- cubic H6Na2Pt (Fm-3m, No. 225): r2SCAN cell volume per atom 10.7 A^3/atom
- orthorhombic K2MoS4 (Pnma, No. 62): r2SCAN+rVV10 cell volume per atom 27.3 A^3/atom; vs expt.: volume 27.52 Å³/atom (153 K, diffraction)
- orthorhombic CoSiV (Pnma, No. 62): r2SCAN formation energy per atom -0.55 eV atom⁻¹
- tetragonal H8Zr5 (I4/m, No. 87): PBEsol modulus of rigidity (G) 24 GPa, Young's modulus (Y) 68 GPa
- triclinic PS4Sc (P-1, No. 2): r2SCAN+rVV10 density ρ 2.57 g/cm^3, ΔE vs. competing phases -49 meV/atom, cohesive energy E_c 4.44 eV atom⁻¹
- monoclinic BaO8V3 (P21/m, No. 11): HSE06 maximum magnetic moment on an individual atom 0.68 μ_B, J_s 0.00 T, energy of the lowest non-ferromagnetic order relative to the ferromagnetic state -1 meV per magnetic atom
- CrVO4-type VPO4 (Cmcm): spin-polarised G₀W₀@HSE06 separation between the conduction band edge and the lowest unoccupied d level in G₀W₀ starting from HSE06 0.00 eV
- L10 NiPt (201): r2SCAN work function 4.76 eV
- Ti6N5 (C2/m): r2SCAN bulk modulus 247 GPa
- monoclinic As2Zn: DD-r2SCANH with spin-orbit coupling DD-r²SCANH direct–fundamental gap difference E_g,dir − E_g 0.00 eV
- chalcopyrite GeP2Zn (102) (I-42d, No. 122): r2SCAN surface energy γ 0.93 J/m^2
- hexagonal BaPd5 (P6/mmm, No. 191): r2SCAN formation energy per atom -0.36 eV atom⁻¹
- orthorhombic CaO7V5 (Cmcm, No. 63): HSE06 formation energy per atom -2.69 eV atom⁻¹
- orthorhombic Al4BaS7 (Pmn21, No. 31): r2SCAN modulus of rigidity (G) 21 GPa, Young's modulus (Y) 52 GPa
- LiAlSe2 (I-42d): r2SCAN formation energy per atom -1.27 eV atom⁻¹
- Cs2LiSb (Cmcm): r2SCAN+rVV10 magnetization M 0.00 μ_B/atom
- tetragonal GaTe2Tl (I4/mcm, No. 140): r2SCAN+rVV10 bulk modulus 29 GPa
- Y3CuO (Cmcm), no spin: r2SCAN computed band gap 0.00 eV
- monoclinic Al9CaMn3 (C2/m, No. 12): r2SCAN density ρ 3.57 g/cm^3, ΔE vs. competing phases 3 meV/atom, cohesive energy E_c 3.66 eV atom⁻¹, D(E_F) 0.39 per eV per atom
- chalcopyrite CaGeN2: r2SCAN cell volume per atom 13.2 A^3/atom
- defect chalcopyrite Ga2HgTe4: derived from r2SCAN and from the RPA on formation and cohesion (on r2SCAN's orbitals) random-phase approximation energy of formation relative to the DFT value 0.003 eV atom⁻¹
- tetragonal AlSb2Ti5 (101) (I4/mcm, No. 140): r2SCAN surface energy γ 1.68 J/m^2
- monoclinic I6K2Te (11-1) (P21/c, No. 14): r2SCAN+rVV10 surface energy γ 0.20 J/m^2
- pyrite-type As2Pd: r2SCAN+rVV10 magnetization M 0.00 μ_B/atom
- TaMn2B4 (Immm): r2SCAN modulus of rigidity (G) 217 GPa, Young's modulus (Y) 511 GPa
- half-Heusler BiNiY (F-43m, No. 216): r2SCAN+rVV10 magnetization M 0.00 μ_B/atom
- monoclinic Ca2Cu2Si (100) (C2/c, No. 15): r2SCAN work function 2.44 eV
- trigonal Cd2MnTe3 (P3m1, No. 156): r2SCAN+rVV10 density ρ 5.50 g/cm^3, ΔE vs. competing phases 15 meV/atom, cohesive energy E_c 2.79 eV atom⁻¹
- CsTe4 (P21/c): HSE06 computed band gap 0.90 eV
- tetragonal BaP2Pd2 (P4/mmm, No. 123): r2SCAN magnetization M 0.00 μ_B/atom
- Rh5Ga2As (Pbam): r2SCAN formation energy per atom -0.55 eV atom⁻¹
- Na3AlH6 (P21/c): r2SCAN H2 release energy 0.61 eV per molecule, mass of H2 liberated in step 1 per unit mass of starting material 2.96 %